DFT results

Task: estimate the HSE06 result for CaPbAlTaO6 (R3).
Answer: calculated energy band gap 4.41 eV

Task: estimate the evGW0 result for La4Zn3O4TeSe2S2 (I-4m2).
Answer: calculated energy band gap 2.98 eV

Task: estimate the HSE06 result for Mg5FeGeO8 (Immm).
Answer: calculated energy band gap 3.10 eV

Q: What does r2SCAN give for KAgY2F8 (P21/m)?
A: The calculated energy band gap is 4.11 eV.

Task: estimate the HSE06 result for AcBiAl2O6 (Pmc2_1).
Answer: calculated energy band gap 5.14 eV

Q: What does r2SCAN give for Ti3W2PtB8 (Pmmm)?
A: The calculated energy band gap is 0.00 eV.

Task: estimate the r2SCAN result for La3YSi4O13 (P-1).
Answer: calculated energy band gap 4.60 eV

Task: estimate the r2SCAN+rVV10 result for LiGa2Al3Te2Se6 (C2).
Answer: calculated energy band gap 1.94 eV

Task: estimate the HSE06 result for Zn2Si3O8 (P4332).
Answer: calculated energy band gap 6.13 eV

Q: What does r2SCAN give for ScCuSb (P-6m2)?
A: The calculated energy band gap is 0.00 eV.

Task: estimate the r2SCAN result for Cr2Pa2O11 (R-3m).
Answer: calculated energy band gap 2.54 eV

Task: estimate the r2SCANh result for BiRhHf14Ti8O48 (Cmm2).
Answer: calculated energy band gap 2.06 eV

Task: estimate the HSE06 result for KSr4P2I3 (P-3m1).
Answer: calculated energy band gap 2.52 eV

Q: What does r2SCAN+rVV10 give for RuAsP3 (P1)?
A: The calculated energy band gap is 1.16 eV.

Q: What does HSE06+D3 give for Zn9O8(OH)F (C2)?
A: The calculated energy band gap is 2.63 eV.

Q: What does r2SCAN give for Ag3Cd2Al3 (P3m1)?
A: The calculated energy band gap is 0.00 eV.

Q: What does r2SCANh give for ordered SrSn0.5Ge1.5P3O12 (Cm)?
A: The calculated energy band gap is 5.89 eV.

Task: estimate the HSE06 result for K47Mg8Hg2I63 (Pmm2).
Answer: calculated energy band gap 2.00 eV

Q: What does r2SCAN+U+rVV10 give for RbGd2CuO4 (P-3m1)?
A: The calculated energy band gap is 3.28 eV.

Task: estimate the an optimally tuned hybrid with spin-orbit coupling result for PbBe4TiO7 (P6_3mc).
Answer: calculated energy band gap 4.69 eV

Task: estimate the HSE06 result for Sr3Cr2Ge3O12 garnet.
Answer: calculated energy band gap 4.81 eV

Q: What does HSE06 give for GaNb7O12 (P1)?
A: The calculated energy band gap is 0.00 eV.

Q: What does HSE06+D3 give for Pb2UO5 (Pbca)?
A: The calculated energy band gap is 3.14 eV.

Task: estimate the HSE06 result for CaHfN2 (I4_1/amd).
Answer: calculated energy band gap 1.07 eV

Q: What does HSE06 give for Li4Al2SbTe2I3 (P-4m2)?
A: The calculated energy band gap is 2.20 eV.

Task: estimate the B3LYP result for Sr15Cu32ScO31N (Pmm2).
Answer: calculated energy band gap 3.27 eV

Experiment gives SrGa2Te4 (I4/mcm) a band gap of 0.93 eV (powder, 295 K, diffuse reflectance).
Q: What does HSE06 give for SrGa2Te4 (Cccm)?
A: The calculated energy band gap is 1.07 eV.

Q: What does HSE06 give for Ba7Al2Se9 (P312)?
A: The calculated energy band gap is 2.23 eV.

Q: What does r2SCAN give for BiAuO2 (P-1)?
A: The calculated energy band gap is 0.66 eV.

Task: estimate the r2SCAN result for NaLa7Zr6N14 (R-3).
Answer: calculated energy band gap 0.00 eV

Q: What does HSE06 give for Lu3YO6 (Ia-3)?
A: The calculated energy band gap is 5.50 eV.

Measurements on Zr3N4 (cubic Th3P4 type, I-43d) find a band gap of 1.6 eV (direct; spectroscopy combined with theory, soft X-ray spectroscopy).
Q: What does HSE06 give for Zr3N4 (C2/m)?
A: The calculated energy band gap is 1.74 eV.